Simulation summary

Calculations on Mo2NbPtSe8 (#10) (at a pressure of 2 GPa) with GFN1-xTB (tight binding) (remark: doubtful: it relaxed to a cell whose proportions differ from the given one's by over 8%) yield an atomic volume of 18.6 Å^3/atom.
Calculations on Rb2GeBr4 (#139) with DFT (r2SCAN) yield a lowest zone-center optical phonon frequency (negative if imaginary) of -87.00 cm^-1.
Calculations on Ca3In2O6 (I4/mmm) (at 12 GPa) with RS-DDH yield a strong-absorption edge at α = 10 × 10⁴ cm⁻¹ of 5.123 eV, a reflectance (589 nm) of 8.888 %, a RI at 589 nm of 1.849, an optical constant k at λ = 589 nm of 0.000, a RI at 193 nm of 2.153 and an optical constant k at λ = 193 nm of 0.192.
With BLYP, we obtain for Sn3Cd3Se5Te (#99) a DOS near E_F (about ±0.4 eV) of 0.183 states/eV per atom.
With PET-OMat-S (machine-learned potential), we obtain for Ti3Co5 (#123) (remark: without LO-TO splitting) a maximum zone-center phonon frequency (no LO-TO splitting) of 287 cm^-1.
With DFT-PBEsol, we obtain for Y3ScAl4 (#229) a ΔH_f of -0.42 eV/atom.
With DFT (r2SCAN), we obtain for IrRu (#164) an elastic tensor component C33 of 680.0 GPa, an elastic tensor component C44 of 114.3 GPa, a Poisson's ratio (Hill) of 0.298, a polycrystalline longitudinal sound velocity of 5.757 km/s, a transverse acoustic velocity v_T in polycrystalline form of 3.087 km/s and a Debye characteristic temperature from elastic data of 427.1 K.
With hybrid DFT (HSE06), we obtain for La2FeTe (#166) a transverse acoustic velocity v_T in polycrystalline form of 1.816 km/s and a Debye characteristic temperature from elastic data of 189.9 K.
Calculations on Y2O (P-3m1) with DFT-PBEsol yield a Debye characteristic temperature from elastic data of 308.4 K.
With DFT (r2SCAN), we obtain for 3R-AgInO2 (shear strain of +3.6% between the [11-20] and [0001] directions) a strain energy E_s of 0.635 meV per atom and a shear stress of 0.355 GPa.
Calculations on ZnGeSi2N4 (#82) with DFT-PBEsol yield a calculated band gap E_g of 0.00 eV.
Calculations on Ta2RhPt (Cmmm) with PBEsol+SOC yield a DOS near E_F (about ±0.2 eV) of 0.684 states/eV per atom.
With hybrid DFT (HSE06), we obtain for Co2ScO6 (#162) (fixed Co2BiO6 cell) a calculated band gap E_g of 0.00 eV.
As measured, Ba2Nb5O9 (P4/mmm) has a volume of 13.29 Å³/atom (diffraction). With SevenNet-l3i5 (machine-learned potential), we obtain for Ba2Nb5O9 (P4/mmm) an atomic volume of 13.9 Å^3/atom.
With DFT (r2SCAN), we obtain for TlVBr6 (F-43m) a CBM effective mass of 1.29 m_e.
With HISS, we obtain for Y3CuSe6 (#2) (+3% [001] uniaxial strain) an atomic volume of 25.5 Å^3/atom.
Calculations on WNb2S4Se2 (#156) with PBEsol+DMFT yield a max. long-lived d moment (PM state) of 0.239 μB, a largest instantaneous d-shell magnetic moment of 1.692 μB and a quasiparticle mass enhancement of 1.150.
Calculations on Hf2SnS5Te (#156) with r2SCAN+D3(BJ) yield a cell parameter a of 3.683 Å, a c-axis lattice parameter of 18.18 Å, a density ρ of 5.935 g/cm^3, a mean distance to the closest neighbouring atom of 2.584 Å, a minimum distance from S to its nearest neighbors of 2.508 Å and a maximum first-shell S–neighbour separation r_max of 2.577 Å.
With MACE-MPA-0 (machine-learned potential), we obtain for Sc3HfAg4 (P4/mmm) (remark: without LO-TO splitting) a maximum zone-center phonon frequency (no LO-TO splitting) of 175 cm^-1.
With vdW-DF-C09, we obtain for CaHF (#59) an atomic volume of 13.1 Å^3/atom.
With DFT-PBEsol, we obtain for RbMnSb (P4/nmm) (on the lattice of RbMnBi) a mean distance to the closest neighbouring atom of 3.068 Å and an average Sb-site bond length (4 nearest neighbors) of 2.759 Å.
Calculations on PdNi2Ag2In (#156) with DFT-PBEsol yield a reflectance (589 nm) of 60.48 %, a RI at 589 nm of 2.448, an optical constant k at λ = 589 nm of 3.590, a RI at 193 nm of 1.341 and an optical constant k at λ = 193 nm of 1.610.
With MACE-MPA-0 (machine-learned potential), we obtain for spinel CdCr2Se4 (#227) a ΔH_f of -0.57 eV/atom.
With PBEsol+DMFT, we obtain for VPd4Au3 (Fmmm) a max. long-lived d moment (PM state) of 2.218 μB and a largest instantaneous d-shell magnetic moment of 2.690 μB.
With HISS, we obtain for NiCo2HfO6 (#146) ((0001) in-plane biaxial strain of +1.6%) a calculated band gap E_g of 3.60 eV.
With M06, we obtain for LiZnSeH (#166) a calculated direct band gap of 4.316 eV.
Calculations on Sr3RhC3P2N (#6) with SevenNet-l3i5 (machine-learned potential) (remark: without LO-TO splitting) yield a maximum zone-center phonon frequency (no LO-TO splitting) of 1689 cm^-1.
Calculations on In4NSb3 (#23) (at a pressure of 2 GPa) with DFT-PBEsol yield a cell parameter a of 3.266 Å, a b lattice parameter of 7.634 Å, a c-axis lattice parameter of 14.63 Å, a density ρ of 7.637 g/cm^3, a mean distance to the closest neighbouring atom of 2.506 Å and a minimum distance from Sb to its nearest neighbors of 2.912 Å.
Calculations on MgSnB4 (P6/mmm) with PET-MAD-S 1.6 (machine-learned potential) yield a ΔH_f of 0.23 eV/atom.
With DFT (r2SCAN), we obtain for W2CoCuAl4 (#166) an atomic volume of 13.7 Å^3/atom.
With DFT (r2SCAN), we obtain for Sr3HfTiO7 (I4mm) (+0.75% biaxial strain in the (110) plane) an atomic volume of 14.0 Å^3/atom.
Calculations on TaWCr2C4 (C2/m) with DFT-PBEsol yield a ΔH_f of -0.07 eV/atom.